- cubic BaZrO3 (Pm-3m, #221): LDA electron effective mass 0.47 electron masses
- antiperovskite Sr3SnO (Pm-3m, #221): PBEsol0 (remark: doubtful: the k-mesh, or the interpolation on it, may be too coarse) calculated band gap 0.75 eV
- AgCuAlGaSe2Te2 (P2), 2 + 2 superlattice: PET-OMat-S+D3(BJ) (machine-learned potential) formation energy -0.34 eV per atom
- AuIn (Pnma, #62): r²SCAN+SOC density of states within about 0.4 eV of the Fermi level 0.301 states/eV per atom
- ordered Cs0.5Rb0.5CN (Pm, #6), 1 + 1 superlattice: HSE06 calculated band gap 6.30 eV
- L21 CrCo2In: BEEF-vdW volume 13.5 Å³ per atom
- VSi2 (I4/mmm, #139): rMS-RPBEl volume 12.7 Å³ per atom; vs expt.: VSi2 (P6422): volume = 12.82 Å³/atom (diffraction)
- Cu6TiIn (Pmm2, #25), 1 + 1 superlattice: PBEsol formation energy -0.01 eV per atom
- TaN (P63/mmc, #194): HSE06 volume 10.5 Å³ per atom; vs expt.: volume = 9.89 Å³/atom (diffraction)
- Ta4MnP (P4/mcc): optB86b-vdW calculated band gap 0.00 eV
- VNiSi (P63/mmc, #194): r2SCAN calculated band gap 0.00 eV
- Lu6InPbC2 (P4/mmm, #123), 1 + 1 superlattice: MACE-MPA-0 (machine-learned potential) formation energy -0.61 eV per atom
- ordered CuAl0.5Ga0.5O2 (P2/m, #10), 1 + 1 superlattice: TPSS (remark: doubtful) hole mass (harmonic mean over directions) 1.153 m_e
- NiAs-type AlAs: PET-MAD-S 1.6 (machine-learned potential) elastic constant C44 15.61 GPa, Poisson's ratio (Hill average) 0.356, longitudinal speed of sound in a polycrystal 5.251 km/s, transverse speed of sound in a polycrystal 2.485 km/s, elastic Debye temperature 316.4 K; vs expt.: AlAs (F-43m): longitudinal speed of sound = 5.7 km/s (approximate, derived from GaAs/AlAs superlattice line frequencies with elastic model, along growth axis, Raman folded acoustic phonons); AlAs (cubic, F-43m): Debye temperature = 417 K (300 K); AlAs (zincblende, F-43m): Poisson's ratio = 0.3
- Ag2B (P63/mmc, #194): HSE06 density of states within about 0.4 eV of the Fermi level 0.281 states/eV per atom
- MgCdScN (P2/m, #10), 1 + 1 superlattice: PET-MAD-S 1.6 (machine-learned potential) shear modulus (Hill average) 34.97 GPa, Young's modulus (Hill average) 88.68 GPa, Poisson's ratio (Hill average) 0.268, longitudinal speed of sound in a polycrystal 4.923 km/s, transverse speed of sound in a polycrystal 2.772 km/s, elastic Debye temperature 351.3 K